According to r2SCAN, Sr<sub>2</sub>Fe<sub>4</sub>CP<sub>3</sub> [Amm2] has an average volume per atom of 16.5 A^3/atom.
According to r2SCAN, GeF<sub>3</sub> [P4<sub>2</sub>/mcm] has an average volume per atom of 12.0 A^3/atom.
At the r2SCAN level, Nb<sub>2</sub>VPd<sub>9</sub> [P4/mmm] shows an average volume per atom of 15.2 A^3/atom.
At the r2SCAN level, KNa3Zn2Ge2 [Pm] shows an average volume per atom of 25.1 A^3/atom.
In experiments on SrFeF5 (P21/c), the volume is 13.46 Å³/atom (diffraction). According to r²SCAN+U, SrFeF5 [Immm] has an average volume per atom of 16.4 A^3/atom.
At the r2SCAN level, Ca2Ir2In3Al [Cm] shows an average volume per atom of 21.7 A^3/atom.
At the r2SCAN level, YbFe<sub>6</sub>Ga<sub>6</sub> [Immm] shows an average volume per atom of 14.1 A^3/atom.
At the r²SCAN+rVV10 level, K2NaCaI5 [Cmc21] shows an average volume per atom of 40.2 A^3/atom.
At the r2SCAN level, SrCa<sub>8</sub>Mg<sub>2</sub> [C2/m] shows an average volume per atom of 41.4 A^3/atom.
At the r²SCAN+U level, MgFe<sub>2</sub>NbO<sub>6</sub> [P1] shows an average volume per atom of 10.8 A^3/atom.
At the r2SCAN level, CsCu<sub>3</sub>Zn<sub>2</sub>Ti<sub>2</sub>O<sub>10</sub>Cl [P-3m1] shows an average volume per atom of 15.6 A^3/atom.
According to r2SCAN, RbTaN<sub>2</sub> [I-42d] has an average volume per atom of 19.6 A^3/atom.
At the r²SCAN+rVV10 level, BaCuNpSe<sub>4</sub> [P2<sub>1</sub>/m] shows an average volume per atom of 25.3 A^3/atom.
According to r²SCAN+rVV10, PtSnF<sub>6</sub> [C2/m] has an average volume per atom of 14.2 A^3/atom.
At the r²SCAN+U level, Sr<sub>2</sub>FeGe<sub>2</sub>O<sub>7</sub> [P2<sub>1</sub>2<sub>1</sub>2] shows an average volume per atom of 15.1 A^3/atom.
At the r2SCAN level, ordered LaMg<sub>0.75</sub>Zn<sub>0.25</sub> [P4/mmm] shows an average volume per atom of 30.1 A^3/atom.
According to r²SCAN+rVV10, Cs2LiCaCl5 [Cmc21] has an average volume per atom of 31.1 A^3/atom.
At the r2SCAN level, Ba<sub>3</sub>Ag<sub>2</sub>Ge<sub>4</sub> [C2/m] shows an average volume per atom of 28.6 A^3/atom.
At the r2SCAN level, Cs<sub>3</sub>Ag<sub>2</sub>Cl<sub>2</sub>F<sub>5</sub> [I4/mmm] shows an average volume per atom of 22.3 A^3/atom.
According to r²SCAN+rVV10, AuAsS4 [P-1] has an average volume per atom of 26.4 A^3/atom.
According to r²SCAN+U, NaVF<sub>4</sub> [P2<sub>1</sub>/c] has an average volume per atom of 12.8 A^3/atom.
At the r2SCAN level, NbPd<sub>9</sub>In<sub>2</sub> [P4/mmm] shows an average volume per atom of 15.7 A^3/atom.
According to r2SCAN, ScMg<sub>12</sub> [I4/mmm] has an average volume per atom of 23.1 A^3/atom.
According to r2SCAN, MnRu<sub>4</sub>Al<sub>3</sub> [Pmmm] has an average volume per atom of 13.3 A^3/atom.